First-principles data

[r²SCAN+rVV10] GeSbTe₃ (P2₁/m): shear modulus of elasticity = 10.9 GPa, E = 29.5 GPa, Poisson's ratio ν = 0.35, calculated density = 6.33 g/cm³, bulk modulus B = 31.5 GPa, elastic anisotropy (universal index) = 0.62
[r2SCAN meta-GGA] Pt₃V₂ (I4/mmm): shear modulus of elasticity = 115 GPa, E = 295 GPa, Poisson's ratio ν = 0.28, calculated density = 15.8 g/cm³, bulk modulus B = 227 GPa, elastic anisotropy (universal index) = 0.76
[r2SCAN meta-GGA] In₂Ni₂Mg (P3̄m1): shear modulus of elasticity = 50.4 GPa, E = 129 GPa, Poisson's ratio ν = 0.28, calculated density = 7.23 g/cm³, bulk modulus B = 96.0 GPa, elastic anisotropy (universal index) = 0.22
[r2SCAN meta-GGA] Y2Ga4Al3 (Cmce): shear modulus of elasticity = 48.7 GPa, E = 122 GPa, Poisson's ratio ν = 0.25, calculated density = 5.23 g/cm³, bulk modulus B = 82.0 GPa, elastic anisotropy (universal index) = 0.11
[r2SCAN meta-GGA] ScRh2In (P4/mmm): shear modulus of elasticity = 72.1 GPa, E = 189 GPa, Poisson's ratio ν = 0.31, calculated density = 9.31 g/cm³, bulk modulus B = 164 GPa, elastic anisotropy (universal index) = 0.36
[r2SCAN meta-GGA] MgNb2O6 (P21/c): shear modulus of elasticity = 66.0 GPa, E = 166 GPa, Poisson's ratio ν = 0.26, calculated density = 4.72 g/cm³, bulk modulus B = 110 GPa, elastic anisotropy (universal index) = 0.64 [experiment: MgNb2O6 (magnocolumbite, Pbcn): density = 4.99 g/cm³]
[r2SCAN meta-GGA] zhangpeishanite (barium fluoride chloride): shear modulus of elasticity = 20.8 GPa, E = 54.3 GPa, Poisson's ratio ν = 0.31, calculated density = 4.53 g/cm³, bulk modulus B = 46.7 GPa, elastic anisotropy (universal index) = 0.21 [experiment: density = 4.51 g/cm³ (tetragonal, 291 K), bulk modulus = 62 GPa]
[r2SCAN meta-GGA] AlZnLa₂ (P4/mmm): shear modulus of elasticity = 26.2 GPa, E = 66.5 GPa, Poisson's ratio ν = 0.27, calculated density = 5.66 g/cm³, bulk modulus B = 47.4 GPa, elastic anisotropy (universal index) = 1.1
[r2SCAN meta-GGA] Ni₂TiB₄ (Immm): shear modulus of elasticity = 170 GPa, E = 420 GPa, Poisson's ratio ν = 0.23, calculated density = 6.04 g/cm³, bulk modulus B = 262 GPa, elastic anisotropy (universal index) = 0.15
[r2SCAN meta-GGA] Y4PdCu2Zn (R-3m): shear modulus of elasticity = 36.0 GPa, E = 93.5 GPa, Poisson's ratio ν = 0.30, calculated density = 6.34 g/cm³, bulk modulus B = 76.9 GPa, elastic anisotropy (universal index) = 0.00
[r²SCAN+rVV10] Sb₂Te₂Se (R3m): shear modulus of elasticity = 20.5 GPa, E = 51.1 GPa, Poisson's ratio ν = 0.24, calculated density = 6.23 g/cm³, bulk modulus B = 30.5 GPa, elastic anisotropy (universal index) = 1.6 [experiment: Sb2Te2Se (R-3m): bulk modulus = 44 GPa (powder, high-pressure X-ray diffraction)]
[r2SCAN meta-GGA] GaYGe (P3m1): shear modulus of elasticity = 47.4 GPa, E = 118 GPa, Poisson's ratio ν = 0.24, calculated density = 6.09 g/cm³, bulk modulus B = 71.9 GPa, elastic anisotropy (universal index) = 1.0